Zr5Al3 (I4/mcm): theory against experiment

### Lattice constant c
| source | value | notes |
|---|---|---|
| r²SCAN | 5.389 Å | calculated |
| expt. | 5.396 Å | W5Si3 type |

### Lattice constant a
| source | value | notes |
|---|---|---|
| r²SCAN | 11.06 Å | calculated |
| expt. | 11.049 Å | - |

### Formation energy
| source | value | notes |
|---|---|---|
| r²SCAN | -0.428 eV/atom | calculated |
| GAM | -0.391 eV/atom | calculated |
| PET-OMat-S (machine-learned potential) | -0.371 eV/atom | calculated |
| PBE | -0.376 eV/atom | calculated |
| PBEsol | -0.376 eV/atom | calculated |
| MACE-MPA-0 (machine-learned potential) | -0.385 eV/atom | calculated |
| expt. | -384 kJ/mol, or -0.4975 eV/atom | formation enthalpy, Knudsen effusion |